First-principles data

Calculations on rhombohedral S (R-3) with BEEF-vdW yield an average volume per atom of 29.8 A^3/atom. In experiments on S (R-3), the volume is 24.10 Å³/atom (diffraction).